Relaxed structures from a DFT study of Ga on Bi's site in Bi2Se3 (R-3m)

They can include metastable forms and reference structures, such as a clean host or a free molecule. Learned potentials proposed many of the starting structures, and made any amorphous part.

A periodic cell (Bi19GaSe30, charge -2), relaxed in r2SCAN+rVV10:
50
Lattice="-10.3616 3.5894 0 -4.1447 -4.7858 -9.76 -6.217 -5.9823 9.76" pbc="T T T"
Bi -12.45 -2.395 -7.871
Bi -8.294 -2.369 -7.852
Se -14.514 -3.592 -6.297
Se -10.36 -3.573 -6.32
Se -6.223 -3.572 -6.312
Se -12.439 0.008 -6.315
Se -16.58 -4.784 -3.475
Se -12.429 -4.796 -3.476
Se -8.294 -4.802 -3.462
Se -14.524 -1.207 -3.471
Se -10.403 -1.209 -3.468
Se -6.235 -1.228 -3.47
Bi -18.665 -6.006 -1.936
Bi -10.366 -5.981 -1.924
Bi -6.211 -5.98 -1.908
Bi -14.515 -5.924 -1.88
Bi -12.43 -2.389 -1.911
Bi -8.253 -2.416 -1.865
Bi -4.154 -2.403 -1.905
Bi -10.419 1.153 -1.88
Se -16.584 -7.186 -0.015
Se -12.441 -7.178 -0.01
Se -8.292 -7.173 -0.002
Se -14.519 -3.592 -0.015
Se -10.385 -3.595 -0.011
Se -6.242 -3.586 -0.035
Se -12.422 -0.005 -0.03
Se -8.285 0.013 -0.02
Se -4.141 0.005 -0.002
Bi -10.37 -8.373 1.914
Bi -16.566 -4.708 1.947
Ga -14.486 -1.219 1.901
Bi -6.177 -1.242 1.935
Bi -2.129 -1.245 1.937
Bi -8.221 -4.815 1.966
Bi -12.434 -4.709 1.963
Bi -10.403 -1.233 1.95
Se -4.14 -2.399 3.437
Se -10.364 -5.971 3.463
Se -6.221 -5.964 3.483
Se -14.509 -5.946 3.482
Se -12.393 -2.376 3.49
Se -8.257 -2.388 3.474
Se -8.322 -7.202 6.289
Se -14.498 -3.589 6.274
Se -10.361 -3.61 6.292
Se -6.223 -3.601 6.276
Bi -12.454 -4.773 7.817
Bi -8.319 -4.777 7.823
Se -16.564 -2.389 9.746

A periodic cell (Bi19GaSe30), relaxed in r2SCAN+rVV10:
50
Lattice="-10.3616 3.5894 0 -4.1447 -4.7858 -9.76 -6.217 -5.9823 9.76" pbc="T T T"
Bi -12.397 -2.422 -7.8
Bi -8.281 -2.446 -7.806
Se -10.339 -3.654 -6.281
Se -6.228 -3.654 -6.288
Se -14.5 -3.603 -6.294
Se -12.431 0.001 -6.26
Se -16.566 -4.782 -3.463
Se -12.452 -4.798 -3.46
Se -8.279 -4.842 -3.493
Se -14.535 -1.208 -3.483
Se -10.426 -1.213 -3.514
Se -6.21 -1.175 -3.489
Bi -18.634 -5.998 -1.938
Bi -14.506 -5.976 -1.904
Bi -10.358 -5.998 -1.916
Bi -6.231 -5.963 -1.897
Bi -12.432 -2.351 -1.94
Bi -8.267 -2.418 -1.928
Bi -4.157 -2.386 -1.931
Bi -10.418 1.161 -1.948
Se -6.274 -3.558 -0.075
Se -12.388 0.021 -0.076
Se -16.582 -7.173 0.021
Se -12.429 -7.181 0.017
Se -8.3 -7.201 0.015
Se -10.346 -3.593 0
Se -8.286 -0.016 -0.014
Se -4.136 -0.004 0
Se -10.367 3.569 0.005
Se -14.512 -3.158 0.318
Bi -6.223 -1.305 1.847
Bi -2.057 -1.296 1.841
Bi -10.369 -8.407 1.949
Bi -12.436 -4.8 1.943
Bi -8.271 -4.784 1.884
Bi -10.398 -1.193 1.877
Bi -16.567 -4.795 1.959
Ga -14.505 -1.574 2.32
Se -4.143 -2.826 3.142
Se -8.313 -2.393 3.436
Se -14.492 -5.989 3.499
Se -10.34 -5.957 3.474
Se -6.145 -5.966 3.479
Se -12.486 -2.378 3.46
Se -8.31 -7.156 6.263
Se -14.471 -3.584 6.265
Se -6.211 -3.595 6.28
Se -10.349 -3.491 6.316
Bi -12.463 -4.764 7.827
Bi -8.261 -4.787 7.855

A periodic cell (Bi19GaSe30, charge -1, atomic moments summing to 0.7 μB), relaxed in r2SCAN+rVV10 with forces of up to 0.14 eV/Å left:
50
Lattice="-10.3616 3.5894 0 -4.1447 -4.7858 -9.76 -6.217 -5.9823 9.76" pbc="T T T"
Se -4.151 -4.777 -9.748
Bi -12.434 -2.383 -7.821
Bi -8.292 -2.399 -7.826
Se -14.518 -3.584 -6.278
Se -10.352 -3.598 -6.281
Se -6.234 -3.599 -6.279
Se -12.422 0.035 -6.278
Se -16.588 -4.786 -3.474
Se -12.444 -4.788 -3.479
Se -8.295 -4.804 -3.481
Se -14.519 -1.205 -3.493
Se -10.376 -1.2 -3.466
Se -6.233 -1.205 -3.48
Bi -18.674 -5.991 -1.926
Bi -10.372 -5.977 -1.924
Bi -6.218 -5.976 -1.917
Bi -14.518 -5.915 -1.873
Bi -12.432 -2.381 -1.922
Bi -8.256 -2.413 -1.879
Bi -4.157 -2.393 -1.93
Bi -10.42 1.164 -1.875
Se -16.591 -7.17 0.005
Se -12.439 -7.171 0.006
Se -8.301 -7.176 0.007
Se -10.365 -3.587 -0.001
Se -6.19 -3.597 -0.006
Se -14.51 -3.522 0.03
Se -12.502 -0.033 0.02
Se -8.299 0.003 0.008
Se -4.152 0.002 0
Bi -8.229 -4.779 1.934
Bi -16.541 -4.721 1.926
Bi -12.452 -4.733 1.937
Bi -6.203 -1.254 1.923
Bi -10.419 -1.196 1.925
Bi -2.107 -1.247 1.916
Bi -10.367 -8.361 1.951
Ga -14.479 -1.202 1.992
Se -6.059 -5.877 3.377
Se -4.147 -2.556 3.366
Se -12.566 -2.304 3.394
Se -14.503 -5.962 3.487
Se -10.349 -5.944 3.485
Se -8.303 -2.383 3.481
Se -8.295 -7.18 6.273
Se -14.533 -3.598 6.291
Se -10.387 -3.57 6.287
Se -6.234 -3.589 6.274
Bi -12.459 -4.765 7.824
Bi -8.321 -4.766 7.821

A periodic cell (Bi19GaSe30), relaxed in r2SCAN+rVV10 with forces of up to 0.15 eV/Å left:
50
Lattice="-10.3616 3.5894 0 -4.1447 -4.7858 -9.76 -6.217 -5.9823 9.76" pbc="T T T"
Se -4.168 -4.787 -9.742
Bi -12.419 -2.379 -7.793
Bi -8.288 -2.412 -7.809
Se -14.512 -3.583 -6.263
Se -10.351 -3.614 -6.274
Se -6.234 -3.606 -6.263
Se -12.416 0.041 -6.268
Se -16.606 -4.803 -3.46
Se -12.464 -4.799 -3.477
Se -8.299 -4.814 -3.489
Se -14.531 -1.208 -3.497
Se -10.406 -1.187 -3.473
Se -6.215 -1.179 -3.487
Bi -18.681 -5.975 -1.9
Bi -10.373 -5.983 -1.931
Bi -6.229 -5.982 -1.921
Bi -14.524 -5.947 -1.88
Bi -12.46 -2.393 -1.942
Bi -8.272 -2.409 -1.91
Bi -4.174 -2.388 -1.95
Bi -10.383 1.192 -1.93
Se -6.223 -3.564 -0.051
Se -16.594 -7.166 0.014
Se -12.44 -7.171 0.011
Se -8.305 -7.192 -0.004
Se -10.348 -3.576 -0.004
Se -8.302 -0.007 0.012
Se -4.158 0 -0.006
Se -14.502 -3.478 0.073
Se -12.715 -0.157 0.19
Bi -12.428 -4.787 1.919
Bi -8.238 -4.755 1.872
Bi -16.518 -4.74 1.908
Bi -6.205 -1.254 1.893
Bi -10.37 -1.198 1.931
Bi -2.079 -1.237 1.938
Bi -10.353 -8.376 1.96
Ga -14.273 -1.198 2.024
Se -5.898 -5.788 3.201
Se -4.136 -2.613 3.328
Se -12.54 -2.329 3.398
Se -14.488 -5.971 3.483
Se -10.317 -5.947 3.473
Se -8.297 -2.398 3.472
Se -8.272 -7.166 6.262
Se -14.591 -3.635 6.306
Se -10.395 -3.554 6.293
Se -6.232 -3.593 6.276
Bi -8.298 -4.771 7.83
Bi -12.439 -4.779 7.853

A periodic cell (Bi19GaSe30), relaxed in r2SCAN+rVV10 with forces of up to 0.12 eV/Å left:
50
Lattice="-10.3616 3.5894 0 -4.1447 -4.7858 -9.76 -6.217 -5.9823 9.76" pbc="T T T"
Se -4.158 -4.789 -9.746
Bi -12.422 -2.376 -7.805
Bi -8.285 -2.396 -7.821
Se -14.511 -3.578 -6.276
Se -10.346 -3.591 -6.265
Se -6.223 -3.595 -6.27
Se -12.395 0.047 -6.272
Se -16.601 -4.807 -3.484
Se -12.449 -4.801 -3.486
Se -8.284 -4.8 -3.479
Se -14.5 -1.217 -3.495
Se -6.219 -1.21 -3.475
Se -10.312 -1.228 -3.439
Bi -18.671 -5.972 -1.913
Bi -14.521 -5.958 -1.905
Bi -10.369 -5.983 -1.931
Bi -6.206 -6.002 -1.933
Bi -12.45 -2.42 -1.912
Bi -8.278 -2.402 -1.913
Bi -4.136 -2.399 -1.945
Bi -10.37 1.206 -1.894
Se -16.585 -7.178 0
Se -12.434 -7.18 -0.003
Se -8.297 -7.185 -0.006
Se -14.496 -3.578 -0.026
Se -10.35 -3.584 -0.005
Se -8.296 -0.009 0.023
Se -4.155 -0.004 -0.005
Se -6.01 -3.684 0.119
Se -12.639 -0.111 0.127
Bi -8.249 -4.763 1.927
Bi -16.53 -4.74 1.899
Bi -12.462 -4.741 1.892
Bi -10.414 -1.19 1.923
Bi -6.22 -1.215 1.929
Bi -2.074 -1.212 1.924
Ga -14.507 -0.997 1.916
Bi -10.353 -8.35 1.961
Se -5.948 -5.818 3.247
Se -12.704 -2.239 3.252
Se -4.143 -2.539 3.366
Se -14.492 -5.961 3.471
Se -10.348 -5.941 3.483
Se -8.313 -2.385 3.486
Se -8.249 -7.191 6.263
Se -14.57 -3.628 6.308
Se -10.4 -3.602 6.259
Se -6.23 -3.595 6.273
Bi -12.433 -4.784 7.84
Bi -8.313 -4.775 7.813

A periodic cell (Bi19GaSe30), relaxed in r2SCAN+rVV10:
50
Lattice="-10.3616 3.5894 0 -4.1447 -4.7858 -9.76 -6.217 -5.9823 9.76" pbc="T T T"
Se -4.165 -4.785 -9.744
Bi -12.419 -2.389 -7.793
Bi -8.287 -2.41 -7.81
Se -14.514 -3.584 -6.27
Se -10.346 -3.609 -6.264
Se -6.233 -3.609 -6.266
Se -12.409 0.038 -6.261
Se -16.597 -4.804 -3.469
Se -12.464 -4.805 -3.471
Se -8.294 -4.804 -3.479
Se -14.51 -1.212 -3.496
Se -6.219 -1.191 -3.473
Se -10.333 -1.221 -3.447
Bi -18.672 -5.979 -1.908
Bi -14.526 -5.959 -1.894
Bi -10.374 -5.987 -1.921
Bi -6.218 -5.986 -1.924
Bi -12.449 -2.399 -1.92
Bi -8.271 -2.41 -1.903
Bi -4.145 -2.394 -1.943
Bi -10.378 1.189 -1.897
Se -16.592 -7.172 0.015
Se -12.435 -7.176 0.01
Se -8.303 -7.187 0.003
Se -10.349 -3.583 0
Se -8.296 -0.007 0.017
Se -4.154 -0.001 -0.002
Se -6.081 -3.652 0.063
Se -14.501 -3.438 0.075
Se -12.602 -0.094 0.094
Bi -12.453 -4.762 1.919
Bi -8.252 -4.767 1.913
Bi -16.542 -4.75 1.922
Bi -6.212 -1.252 1.914
Ga -14.48 -1.194 1.886
Bi -10.403 -1.192 1.92
Bi -2.084 -1.243 1.915
Bi -10.364 -8.366 1.967
Se -5.971 -5.834 3.268
Se -4.146 -2.65 3.284
Se -12.656 -2.268 3.291
Se -14.495 -5.968 3.485
Se -10.342 -5.94 3.489
Se -8.312 -2.391 3.48
Se -8.259 -7.175 6.271
Se -14.566 -3.621 6.304
Se -6.226 -3.593 6.278
Se -10.4 -3.544 6.289
Bi -8.297 -4.771 7.833
Bi -12.453 -4.777 7.852

A periodic cell (Bi37GaSe57), relaxed in r2SCAN+rVV10:
95
Lattice="-4.1447 9.5717 -9.76 -14.5063 3.5894 0 -4.1447 11.9646 9.76" pbc="T T T"
Bi -16.573 11.945 -7.828
Bi -8.293 11.942 -7.831
Bi -12.44 11.954 -7.829
Se -4.144 7.156 -6.291
Se -14.512 10.744 -6.284
Se -10.371 10.746 -6.28
Se -6.215 10.756 -6.281
Se -8.298 14.347 -6.273
Se -16.579 14.353 -6.285
Se -12.445 14.363 -6.281
Se -10.361 5.97 -3.485
Se -6.212 5.98 -3.465
Se -16.588 9.566 -3.473
Se -12.434 9.554 -3.496
Se -8.278 9.55 -3.485
Se -4.149 9.563 -3.494
Se -14.533 13.139 -3.495
Se -10.419 13.183 -3.521
Se -6.22 13.165 -3.505
Se -16.582 16.76 -3.514
Se -12.394 16.795 -3.523
Se -8.286 16.751 -3.491
Bi -12.427 11.967 -1.964
Bi -18.653 15.555 -1.957
Bi -10.386 15.558 -1.988
Bi -16.578 19.144 -1.957
Bi -12.416 19.141 -1.955
Bi -12.428 4.779 -1.926
Bi -8.291 4.78 -1.921
Bi -4.143 4.773 -1.938
Bi -14.502 8.365 -1.938
Bi -10.364 8.363 -1.931
Bi -6.228 8.405 -1.919
Bi -16.573 11.988 -1.923
Bi -8.271 11.957 -1.923
Bi -14.541 15.544 -1.93
Bi -6.22 15.55 -1.945
Bi -8.285 19.14 -1.922
Se -6.278 10.801 -0.097
Se -16.521 14.383 -0.101
Se -10.361 3.583 0.003
Se -6.22 3.598 0.016
Se -2.076 3.601 0.015
Se -12.44 7.176 -0.009
Se -8.291 7.175 -0.005
Se -14.516 10.742 -0.014
Se -10.358 10.761 -0.009
Se -12.447 14.342 -0.015
Se -8.284 14.339 -0.013
Se -18.644 17.942 -0.036
Se -14.516 17.932 -0.018
Se -10.357 17.941 -0.002
Se -20.73 21.533 -0.011
Se -16.57 21.536 -0.012
Se -12.445 21.533 0.018
Se -4.153 7.649 0.331
Bi -6.231 13.068 1.818
Bi -16.576 16.646 1.822
Bi -14.512 5.98 1.931
Bi -10.364 5.982 1.922
Bi -6.208 5.989 1.947
Bi -16.597 9.579 1.933
Bi -12.435 9.571 1.915
Bi -8.27 9.579 1.874
Bi -14.54 13.162 1.86
Bi -10.379 13.155 1.907
Bi -12.429 16.739 1.903
Bi -8.276 16.72 1.918
Bi -18.658 20.288 1.933
Bi -14.529 20.307 1.934
Bi -10.368 20.319 1.92
Ga -4.151 9.191 2.343
Se -18.656 15.121 3.129
Se -12.466 11.975 3.445
Se -8.286 11.963 3.442
Se -14.512 15.531 3.435
Se -6.201 15.486 3.445
Se -16.604 19.063 3.448
Se -14.51 8.384 3.473
Se -10.336 8.391 3.454
Se -6.169 8.39 3.486
Se -16.632 11.973 3.476
Se -10.365 15.545 3.466
Se -12.441 19.121 3.473
Se -14.511 10.777 6.266
Se -10.35 10.795 6.272
Se -6.21 10.803 6.285
Se -16.581 14.358 6.281
Se -12.432 14.352 6.288
Se -8.289 14.432 6.318
Se -18.655 17.909 6.279
Bi -14.513 13.161 7.833
Bi -10.384 13.154 7.874
Bi -6.195 13.159 7.876
Se -4.153 11.963 9.758

A periodic cell (Bi19GaSe30), relaxed in r2SCAN+rVV10 with forces of up to 0.13 eV/Å left:
50
Lattice="-10.3616 3.5894 0 -4.1447 -4.7858 -9.76 -6.217 -5.9823 9.76" pbc="T T T"
Se -4.174 -4.772 -9.741
Bi -12.439 -2.367 -7.796
Bi -8.3 -2.394 -7.813
Se -14.527 -3.569 -6.271
Se -10.363 -3.586 -6.257
Se -6.24 -3.588 -6.265
Se -12.415 0.057 -6.257
Se -16.611 -4.791 -3.472
Se -12.469 -4.788 -3.471
Se -8.301 -4.789 -3.473
Se -14.511 -1.202 -3.486
Se -6.232 -1.193 -3.463
Se -10.319 -1.218 -3.429
Bi -18.685 -5.969 -1.909
Bi -10.386 -5.972 -1.919
Bi -6.221 -5.987 -1.922
Bi -14.539 -5.945 -1.894
Bi -12.463 -2.4 -1.9
Bi -8.296 -2.391 -1.912
Bi -4.14 -2.385 -1.933
Bi -10.393 1.215 -1.869
Se -16.603 -7.162 0.013
Se -12.449 -7.164 0.011
Se -8.313 -7.169 0.006
Se -10.363 -3.574 0.005
Se -14.514 -3.521 0.011
Se -8.312 0.005 0.031
Se -4.17 0.008 0.005
Se -12.576 -0.053 0.075
Se -5.992 -3.697 0.155
Bi -8.276 -4.758 1.942
Bi -16.558 -4.735 1.915
Bi -12.486 -4.734 1.901
Bi -10.433 -1.171 1.912
Bi -6.233 -1.214 1.942
Bi -2.095 -1.215 1.915
Ga -14.602 -1.056 1.943
Bi -10.375 -8.345 1.973
Se -12.744 -2.216 3.232
Se -6.016 -5.837 3.309
Se -4.162 -2.556 3.353
Se -14.51 -5.953 3.48
Se -10.369 -5.928 3.492
Se -8.333 -2.371 3.49
Se -8.269 -7.173 6.275
Se -14.566 -3.602 6.308
Se -10.416 -3.567 6.271
Se -6.245 -3.581 6.284
Bi -12.457 -4.761 7.843
Bi -8.326 -4.759 7.826

A periodic cell (Bi19GaSe30), relaxed in HSE06 with forces of up to 0.11 eV/Å left:
50
Lattice="-10.3616 3.5894 0 -4.1447 -4.7858 -9.76 -6.217 -5.9823 9.76" pbc="T T T"
Bi -12.394 -2.424 -7.822
Bi -8.275 -2.447 -7.825
Se -14.493 -3.604 -6.349
Se -10.337 -3.645 -6.34
Se -6.228 -3.649 -6.338
Se -12.426 -0.001 -6.315
Se -10.442 -1.205 -3.465
Se -16.562 -4.787 -3.405
Se -12.46 -4.796 -3.408
Se -8.278 -4.835 -3.428
Se -14.535 -1.209 -3.436
Se -6.212 -1.172 -3.442
Bi -18.635 -6.001 -1.922
Bi -14.507 -5.99 -1.896
Bi -10.364 -6 -1.902
Bi -6.235 -5.961 -1.883
Bi -8.268 -2.411 -1.912
Bi -4.165 -2.381 -1.917
Bi -12.434 -2.347 -1.927
Bi -10.414 1.167 -1.931
Se -6.288 -3.549 -0.083
Se -12.378 0.03 -0.082
Se -16.583 -7.173 0.019
Se -12.427 -7.178 0.016
Se -8.301 -7.2 0.015
Se -10.341 -3.595 -0.001
Se -8.283 -0.021 -0.013
Se -4.135 -0.009 0
Se -10.372 3.573 0.004
Se -14.512 -3.152 0.319
Bi -6.222 -1.31 1.826
Bi -2.049 -1.296 1.822
Bi -10.37 -8.41 1.931
Bi -16.558 -4.789 1.944
Bi -12.438 -4.797 1.929
Bi -8.269 -4.788 1.869
Bi -10.395 -1.198 1.862
Ga -14.508 -1.59 2.312
Se -4.14 -2.83 3.079
Se -10.34 -5.959 3.419
Se -12.478 -2.385 3.434
Se -8.306 -2.393 3.379
Se -14.489 -5.988 3.451
Se -6.158 -5.976 3.458
Se -8.316 -7.16 6.32
Se -14.459 -3.578 6.303
Se -6.217 -3.603 6.339
Se -10.351 -3.489 6.365
Bi -12.469 -4.761 7.844
Bi -8.265 -4.787 7.876

A periodic cell (Bi19GaSe30, charge -1, net moment 1 μB), relaxed in HSE06:
50
Lattice="-10.3616 3.5894 0 -4.1447 -4.7858 -9.76 -6.217 -5.9823 9.76" pbc="T T T"
Bi -12.433 -2.384 -7.843
Bi -8.288 -2.398 -7.841
Se -14.516 -3.586 -6.324
Se -10.352 -3.592 -6.329
Se -6.232 -3.594 -6.325
Se -12.426 0.03 -6.326
Se -16.589 -4.78 -3.426
Se -12.446 -4.784 -3.431
Se -8.296 -4.799 -3.429
Se -14.526 -1.204 -3.445
Se -10.39 -1.198 -3.422
Se -6.232 -1.204 -3.438
Bi -18.674 -5.992 -1.909
Bi -10.374 -5.977 -1.907
Bi -6.222 -5.974 -1.898
Bi -14.521 -5.915 -1.855
Bi -12.435 -2.376 -1.906
Bi -8.256 -2.407 -1.862
Bi -4.162 -2.39 -1.912
Bi -10.425 1.167 -1.861
Se -10.363 -10.76 0.009
Se -16.591 -7.174 0
Se -12.44 -7.171 0.001
Se -8.301 -7.177 0.006
Se -10.368 -3.583 -0.005
Se -6.206 -3.586 -0.012
Se -14.514 -3.545 0.021
Se -12.48 -0.019 0.01
Se -8.301 0.004 0.001
Se -4.149 0.003 0.003
Bi -10.363 -8.366 1.931
Bi -8.234 -4.782 1.915
Bi -16.54 -4.727 1.906
Bi -12.446 -4.739 1.916
Bi -6.203 -1.251 1.903
Bi -10.41 -1.197 1.904
Bi -2.102 -1.246 1.898
Ga -14.477 -1.211 2.009
Se -6.087 -5.893 3.348
Se -4.146 -2.532 3.332
Se -14.5 -5.955 3.443
Se -10.347 -5.948 3.436
Se -8.294 -2.387 3.434
Se -12.538 -2.319 3.362
Se -8.306 -7.182 6.321
Se -14.526 -3.594 6.333
Se -10.38 -3.579 6.334
Se -6.236 -3.591 6.318
Bi -12.458 -4.761 7.838
Bi -8.322 -4.768 7.839

A periodic cell (Bi19GaSe30, charge -2), relaxed in HSE06:
50
Lattice="-10.3616 3.5894 0 -4.1447 -4.7858 -9.76 -6.217 -5.9823 9.76" pbc="T T T"
Bi -12.447 -2.401 -7.878
Bi -8.292 -2.374 -7.858
Se -14.514 -3.599 -6.325
Se -10.357 -3.573 -6.342
Se -6.225 -3.573 -6.337
Se -12.449 0.001 -6.342
Se -16.579 -4.777 -3.449
Se -12.428 -4.787 -3.446
Se -8.298 -4.795 -3.433
Se -14.528 -1.201 -3.442
Se -10.413 -1.197 -3.444
Se -6.237 -1.223 -3.44
Bi -18.666 -6.005 -1.932
Bi -10.368 -5.975 -1.915
Bi -6.215 -5.978 -1.897
Bi -14.516 -5.92 -1.874
Bi -12.426 -2.381 -1.901
Bi -8.256 -2.411 -1.857
Bi -4.157 -2.397 -1.898
Bi -10.421 1.153 -1.873
Se -16.583 -7.189 -0.018
Se -12.442 -7.182 -0.015
Se -8.294 -7.176 -0.002
Se -14.521 -3.614 -0.03
Se -10.384 -3.593 -0.016
Se -6.259 -3.575 -0.044
Se -12.407 0.01 -0.042
Se -8.288 0.014 -0.028
Se -4.138 0.008 -0.003
Bi -10.37 -8.376 1.905
Bi -16.566 -4.708 1.94
Ga -14.485 -1.219 1.896
Bi -10.4 -1.242 1.945
Bi -6.169 -1.244 1.934
Bi -2.133 -1.247 1.932
Bi -8.217 -4.826 1.959
Bi -12.422 -4.709 1.955
Se -10.363 -5.983 3.437
Se -14.507 -5.948 3.45
Se -4.138 -2.361 3.429
Se -6.253 -5.994 3.464
Se -12.364 -2.4 3.468
Se -8.253 -2.397 3.452
Se -8.327 -7.199 6.322
Se -14.485 -3.576 6.293
Se -10.357 -3.623 6.316
Se -6.223 -3.595 6.304
Bi -12.459 -4.767 7.824
Bi -8.323 -4.775 7.829
Se -16.558 -2.387 9.744

A periodic cell (Bi19GaSe30), relaxed in DD-RSH-CAM:
50
Lattice="-10.3616 3.5894 0 -4.1447 -4.7858 -9.76 -6.217 -5.9823 9.76" pbc="T T T"
Bi -12.394 -2.424 -7.816
Bi -8.275 -2.446 -7.82
Se -14.494 -3.602 -6.334
Se -10.335 -3.644 -6.323
Se -6.228 -3.649 -6.322
Se -12.428 0 -6.298
Se -14.536 -1.21 -3.453
Se -10.442 -1.207 -3.479
Se -6.212 -1.173 -3.456
Se -16.564 -4.79 -3.424
Se -12.459 -4.799 -3.427
Se -8.277 -4.835 -3.441
Bi -18.635 -6.001 -1.928
Bi -14.507 -5.989 -1.903
Bi -10.364 -5.999 -1.907
Bi -6.233 -5.963 -1.888
Bi -12.435 -2.351 -1.933
Bi -8.27 -2.409 -1.918
Bi -4.164 -2.382 -1.923
Bi -10.412 1.168 -1.936
Se -6.284 -3.551 -0.082
Se -12.382 0.027 -0.082
Se -16.582 -7.173 0.018
Se -12.428 -7.178 0.015
Se -8.301 -7.201 0.014
Se -10.341 -3.595 0
Se -8.284 -0.021 -0.013
Se -4.135 -0.008 0
Se -10.37 3.573 0.004
Se -14.511 -3.157 0.319
Bi -6.22 -1.307 1.832
Bi -2.05 -1.295 1.827
Bi -10.37 -8.41 1.936
Bi -16.559 -4.791 1.949
Bi -12.437 -4.798 1.933
Bi -8.269 -4.789 1.874
Bi -10.394 -1.199 1.868
Ga -14.508 -1.581 2.316
Se -4.14 -2.818 3.102
Se -10.339 -5.958 3.435
Se -12.476 -2.387 3.446
Se -8.305 -2.392 3.394
Se -14.489 -5.987 3.468
Se -6.159 -5.977 3.471
Se -8.315 -7.161 6.305
Se -14.461 -3.58 6.288
Se -6.218 -3.602 6.324
Se -10.35 -3.491 6.349
Bi -12.467 -4.761 7.839
Bi -8.266 -4.787 7.87

A periodic cell (Bi19GaSe30, charge -1, net moment 1 μB), relaxed in DD-RSH-CAM:
50
Lattice="-10.3616 3.5894 0 -4.1447 -4.7858 -9.76 -6.217 -5.9823 9.76" pbc="T T T"
Bi -12.433 -2.384 -7.841
Bi -8.289 -2.395 -7.839
Se -14.514 -3.584 -6.317
Se -10.352 -3.593 -6.326
Se -6.233 -3.595 -6.319
Se -12.422 0.034 -6.32
Se -14.523 -1.207 -3.452
Se -16.591 -4.783 -3.429
Se -12.448 -4.788 -3.435
Se -8.295 -4.801 -3.431
Se -10.387 -1.199 -3.425
Se -6.234 -1.207 -3.443
Bi -18.675 -5.992 -1.912
Bi -10.374 -5.977 -1.911
Bi -6.221 -5.976 -1.903
Bi -14.523 -5.915 -1.858
Bi -12.435 -2.378 -1.91
Bi -8.259 -2.405 -1.865
Bi -4.161 -2.39 -1.918
Bi -10.423 1.17 -1.863
Se -10.364 -10.759 0.009
Se -16.591 -7.174 0
Se -12.44 -7.172 0.001
Se -8.3 -7.176 0.007
Se -10.369 -3.584 -0.005
Se -6.197 -3.592 -0.01
Se -14.511 -3.53 0.026
Se -12.492 -0.028 0.014
Se -8.301 0.005 0.001
Se -4.151 0.002 0.002
Bi -10.365 -8.366 1.935
Bi -8.234 -4.779 1.918
Bi -16.538 -4.729 1.909
Bi -12.449 -4.741 1.92
Bi -6.208 -1.25 1.905
Bi -10.408 -1.195 1.907
Bi -2.098 -1.245 1.899
Ga -14.475 -1.21 1.994
Se -6.079 -5.885 3.349
Se -4.148 -2.538 3.33
Se -10.347 -5.945 3.443
Se -8.296 -2.385 3.444
Se -12.543 -2.315 3.365
Se -14.5 -5.955 3.452
Se -8.303 -7.184 6.316
Se -14.53 -3.597 6.331
Se -10.382 -3.578 6.334
Se -6.236 -3.591 6.313
Bi -12.461 -4.763 7.835
Bi -8.319 -4.769 7.835

A periodic cell (Bi19GaSe30, charge -2), relaxed in DD-RSH-CAM:
50
Lattice="-10.3616 3.5894 0 -4.1447 -4.7858 -9.76 -6.217 -5.9823 9.76" pbc="T T T"
Bi -12.447 -2.401 -7.873
Bi -8.292 -2.374 -7.853
Se -14.514 -3.598 -6.308
Se -10.358 -3.574 -6.327
Se -6.225 -3.572 -6.321
Se -12.446 0.003 -6.326
Se -16.58 -4.777 -3.465
Se -12.427 -4.788 -3.462
Se -14.528 -1.203 -3.458
Se -10.413 -1.199 -3.46
Se -6.239 -1.226 -3.456
Se -8.297 -4.797 -3.449
Bi -18.666 -6.004 -1.937
Bi -10.368 -5.975 -1.921
Bi -6.215 -5.978 -1.903
Bi -14.516 -5.918 -1.879
Bi -12.426 -2.382 -1.907
Bi -8.257 -2.412 -1.861
Bi -4.157 -2.397 -1.904
Bi -10.423 1.153 -1.877
Se -16.583 -7.188 -0.018
Se -12.442 -7.181 -0.014
Se -8.294 -7.176 -0.001
Se -14.521 -3.605 -0.024
Se -10.385 -3.594 -0.014
Se -6.253 -3.579 -0.042
Se -12.414 0.005 -0.039
Se -8.287 0.014 -0.027
Se -4.139 0.007 -0.002
Bi -10.37 -8.376 1.91
Bi -16.565 -4.71 1.945
Ga -14.483 -1.221 1.9
Bi -10.399 -1.24 1.949
Bi -6.172 -1.244 1.937
Bi -2.131 -1.247 1.936
Bi -8.218 -4.823 1.964
Bi -12.424 -4.711 1.961
Se -4.139 -2.372 3.438
Se -10.363 -5.98 3.454
Se -6.244 -5.985 3.477
Se -14.508 -5.948 3.468
Se -12.37 -2.394 3.482
Se -8.254 -2.395 3.469
Se -8.327 -7.201 6.304
Se -14.487 -3.578 6.279
Se -10.358 -3.621 6.302
Se -6.223 -3.596 6.288
Bi -12.458 -4.769 7.818
Bi -8.323 -4.775 7.823
Se -16.559 -2.387 9.744
